{"formula": "LaYSi2Te6", "sg": "R3", "xc": "HSE", "calculated band gap [eV]": 1.63}
{"formula": "CaB2O4", "sg": "C2/c", "xc": "HSE", "calculated band gap [eV]": 7.27}
{"formula": "MgBe3V8O24", "sg": "P1", "xc": "HSE", "calculated band gap [eV]": 4.27}
{"formula": "Mg3TiH8", "sg": "Pm-3m", "xc": "HSE", "calculated band gap [eV]": 0.14}
{"formula": "Cs2KYCl6", "sg": "Fm-3m", "xc": "GW (G0W0@r2SCAN)", "calculated band gap [eV]": 8.38}
{"formula": "Rb2AgVS4", "sg": "Fddd", "case": "start: HSE06", "xc": "GW (G0W0@HSE06)", "calculated band gap [eV]": 2.93}
{"formula": "MgThF6", "sg": "R-3", "xc": "HSE", "calculated band gap [eV]": 9.36}
{"formula": "LaCoC2H", "sg": "Amm2", "xc": "r²SCAN", "calculated band gap [eV]": 0.00}
{"formula": "Li2CuMnBr6", "sg": "P1", "xc": "r2SCAN+U", "calculated band gap [eV]": 0.29}
{"formula": "LiMgAgC4", "sg": "P2/c", "xc": "HSE", "calculated band gap [eV]": 3.44}
{"formula": "Li2MgSiO4", "sg": "I-4", "xc": "HSE", "calculated band gap [eV]": 6.82}
{"formula": "Na2Se2", "sg": "P6_3/mmc", "xc": "HSE", "calculated band gap [eV]": 1.41}
{"formula": "YGaI6", "sg": "R3", "xc": "r2SCAN+rVV10", "calculated band gap [eV]": 1.63}
{"formula": "LiCdCl3", "sg": "R-3m", "xc": "HSE06+D3", "calculated band gap [eV]": 4.20}
{"formula": "SrAg2SiS4", "sg": "I-42m", "xc": "DD-r2SCANH with spin-orbit coupling", "calculated band gap [eV]": 2.23, "lab value": "band gap 2.08 eV (tetragonal Ag2BaGeS4 type, powder, diffuse reflectance)"}
{"formula": "CaTi2O5", "sg": "P-1", "xc": "HSE", "calculated band gap [eV]": 4.77}
{"formula": "RbMn2SbO", "sg": "I4mm", "xc": "r²SCAN", "calculated band gap [eV]": 0.00}
{"formula": "GdNb5Os4", "sg": "P4/m", "xc": "r²SCAN", "calculated band gap [eV]": 0.00}
{"formula": "TlSiTe2", "sg": "P21/c", "xc": "HSE", "calculated band gap [eV]": 1.36}
{"formula": "Li7AsSe2", "sg": "I4/mmm", "case": "start: r²SCAN", "xc": "GW (G0W0@r2SCAN)", "calculated band gap [eV]": 2.72}
{"formula": "N2S3O5", "sg": "Cm", "xc": "r2SCAN+D4", "calculated band gap [eV]": 2.87}
{"formula": "IrSe2Br", "sg": "P2_1/c", "xc": "HSE", "calculated band gap [eV]": 1.87}
{"formula": "NbFeSb", "sg": "P6_3mc", "xc": "HSE", "calculated band gap [eV]": 0.00, "lab value": "NbFeSb (F-43m): band gap 0.41 eV (room-temperature FTIR reflectance)"}
{"formula": "InTaS3I", "sg": "Cmc21", "xc": "r2SCAN+rVV10", "calculated band gap [eV]": 0.00}